LDA gives BaSe2 (010) (space group C2/c) (9.6 Å thick film) a CBM depth below vacuum of 3.48 eV.
PBEsol predicts that SnGe2N4 (010) (space group P2_1/m) (4.8 Å thick film) has a surface energy γ of 1.93 J m⁻².
PBEsol predicts that a (111) film of YIn3 (about 10 Å thick, with Al for the outermost In) has an average nearest-neighbor distance of 3.018 Å, a thickness t measured between outermost atomic centres of 7.728 Å and a first-neighbor distance from a substitutional site to the film's host atoms of 3.104 Å.
PBEsol predicts that Pt3IrSi4 (space group Pm) has a mean density of states in a window of roughly ±0.4 eV centred on E_F of 0.233 states/eV per atom.
PBEsol gives the neutral point defect V_{O} in cubic TiSrO3 (cell size N_atoms = 40) a mean radial displacement of the defect's first coordination shell (positive outward) of 0.070 Å and a max. displacement of host atoms of 0.098 Å.
PBE+D3(BJ) predicts that the point defect Br_{S} (site 1 of 4) in Mo3TaS8 (space group Pmm2) (on 1 of 16 sublattice sites) has a substitution energy E_sub of 0.03 eV.
HSE06@PBE predicts that a (010) slab of SnBaS2 (roughly 12 Å in thickness, outermost Ba sites occupied by Ca) has a calculated smallest valence-to-conduction band gap at the same k-point of 2.473 eV.
BLYP predicts that monoclinic Ni3Se4 (001) (15.8 Å thick film) has a work function φ of 4.83 eV.
PBE gives the (001) surface of HfZrO4 (space group P21/c) (10.7 Å film) a calculated band-gap energy of 3.60 eV.
PET-OMAD-S (machine-learned potential) gives the neutral point defect V_{N} (next to 6 Zr) in Zr2HfCN2 (space group P3m1) (24-site supercell, all Δμ = 0 relative to the elemental phases) a formation energy E_f of 3.56 eV.
PET-MAD-S 1.6 (machine-learned potential) gives YSc2N3 (space group P2/m) a heat of formation of -2.08 eV/atom.
SevenNet-0 (machine-learned potential) predicts that monoclinic ZrO2 (space group P2_1/c) has a volume per atom of 12.2 Å3/atom. Experimentally, ZrO2 (P21/c) has a volume of 11.74 Å³/atom (diffraction).
MS2 gives scheelite-type WPbO4 (001) (8.9 Å thick film) (remark: doubtful: it includes the strain energy of another functional's geometry) a surface energy γ of 0.36 J m⁻².
PBEsol predicts that the neutral point defect V_{Cl} in vacancy-ordered double perovskite SnCs2Cl6 (space group Fm-3m) (cell size N_atoms = 36) has a cell spin magnetic moment of 0.997 μB and a maximum local spin moment of 0.304 μB.
PET-OMAD-S (machine-learned potential) gives AlGaInAs3 (space group P3m1) (remark: without LO-TO splitting) an ω_max(Γ) of 352 1/cm.
PBE predicts that TaTiGe2Si2 (space group F222) has a mean density of states in a window of roughly ±0.4 eV centred on E_F of 0.296 states/eV per atom.
PBEsol gives ordered AlP0.5As0.5 (100) (space group Pmn2_1) (7.9 Å thick film) a CBM depth below vacuum of 4.42 eV.
r²SCAN gives a free-standing 2D crystal of 1T-TiSSe (space group P3m1) (number of layers: 1) a mean density of states in a window of roughly ±0.2 eV centred on E_F of 0.177 states/eV per atom.
LDA predicts that rock-salt KCl (001) (space group Fm-3m) (12.4 Å thick film) has a surface energy γ of 0.20 J m⁻². Measurements on it find a surface energy of 0.11 J/m² (single crystal, (001) face, 298 K, in air, cleavage).
r²SCAN gives Zr2CN (space group P4/mmm) a heat of formation of -1.56 eV/atom.
PBEsol gives MoGeSi (110) (space group C2/m) (6.0 Å thick film) a work function φ of 4.92 eV.
PBE predicts that the (11-20) surface of CaGa2As2 (space group R-3m) (6.1 Å film) has a surface energy γ of 0.74 J m⁻².
PBE gives HfO2 (100) (space group P4_2/nmc) (7.2 Å thick film) an ionisation energy of 5.87 eV.
r²SCAN gives Al substituting for Si in GeSiO4 (space group Cmmm) (1 in 8) a substitution energy E_sub of 0.89 eV.